First-principles data

| Formula | Space group | System | Functional | Remark | Result | lab value |
|---|---|---|---|---|---|---|
| Mg4TaAg5 | No. 123 | - | TM | doubtful: it relaxed to a cell whose proportions differ from the given one's by over 8% | N(E) within ~0.2 eV of E_F 0.392 states/eV per atom | - |
| Bi2VAsO8 | No. 82 | - | DFT (r2SCAN) | - | strong-absorption onset (α = 10 μm⁻¹) 2.882 eV; reflectivity R(λ = 589 nm) 19.92 %; refractive index at 589 nm 2.612; imaginary part of the refractive index at 589 nm 0.000; refractive index at 193 nm 2.441; imaginary part of the refractive index at 193 nm 1.448 | - |
| MnP-type PdSi | Pnma | +2.25% uniaxial strain along [010], other dimensions held | optB88-vdW | - | N(E) within ~0.2 eV of E_F 0.242 states/eV per atom | - |
| HgB2GeO6 | No. 148 | (11-20)-plane biaxial strain: -1.5% | DFT (r2SCAN) | - | cell parameter along the c axis 15.31 Å; crystallographic density D_x 6.553 g/cc; average nearest-neighbour interatomic distance 1.520 Å; shortest O–neighbor distance in the first coordination shell 1.371 Å; maximum first-shell bond length around oxygen 1.377 Å; (11-20) out-of-plane strain 1.138 % | - |
| TiPt3Se6Te2 | No. 156 | at the lattice parameters of HfPt3Se6Te2 | SCAN+rVV10 | - | N(E) within ~0.4 eV of E_F 0.279 states/eV per atom; spin polarization P close to the Fermi level 18.70 %; maximum local spin moment 0.177 μB | - |
| lead titanate (PbTiO3) | No. 167 | - | M08-SO | - | strong-absorption onset (α = 10 μm⁻¹) 7.036 eV; reflectivity R(λ = 589 nm) 14.63 %; refractive index at 589 nm 2.239; imaginary part of the refractive index at 589 nm 0.000; refractive index at 193 nm 2.886; imaginary part of the refractive index at 193 nm 0.016 | PbTiO3 (P4mm): refractive index 2.6977 (at 589 nm) |
| RuCo2NiGe2 | No. 156 | at the lattice parameters of RuCo2NiSi2 | DFT (r2SCAN) | - | magnetic moment per atom 0.35 μB per atom | - |
| Mn2Fe3Co2 | No. 8 | shear strain of +1.8% between the [010] and [001] directions | DFT (r2SCAN) | doubtful | strain energy per atom 1.018 meV/atom; shear stress τ 1.472 GPa | - |
| Y2Ga4AlInN8 | No. 38 | - | PET-OMat-S (machine-learned potential) | - | ΔH_f -0.70 eV per atom | - |
| V4C2SnPb | No. 187 | - | hybrid DFT (HSE06) | - | elastic stiffness constant C44 76.66 GPa; polycrystalline Poisson's ratio ν (Hill average) 0.280; v_L (polycrystal) 5.305 km/s; transverse acoustic velocity v_T in polycrystalline form 2.933 km/s; θ_D^el 406.7 K | - |
| Hf2CSb | No. 194 | - | SevenNet-0 (machine-learned potential) | - | atomic volume 17.5 Å^3/atom | - |
| Sr2AgAuBi2 | P-4m2 | -1% uniaxial strain along [100] | PET-OMat-S (machine-learned potential) | - | strain energy per atom 0.409 meV/atom; longitudinal stress in uniaxial tension (+) or compression (−) -0.472 GPa | - |
| Mg2LiCd3Cu2 | No. 21 | - | DFT (r2SCAN) | - | calculated energy band gap 0.00 eV | - |
| LaYSn2Sb2O12 | No. 157 | - | DFT (PBEsol) | - | atomic volume 13.8 Å^3/atom | - |
| RbMnAs | No. 129 | - | BEEF-vdW | doubtful: this method may have relaxed the cell to another structure than the given one | N(E) within ~0.2 eV of E_F 0.347 states/eV per atom; maximum local spin moment 3.717 μB | ordered moment 4.05 μB (for Mn, at 10.6 K, by neutron diffraction) |
| VAu | No. 123 | +1.5% uniaxial strain parallel to [001] | PBEsol+DMFT | - | long-time d-shell moment in the paramagnet (maximum over sites) 1.034 μB; maximum equal-time d-shell moment 2.236 μB; quasiparticle mass enhancement factor m*/m_b 1.957 | - |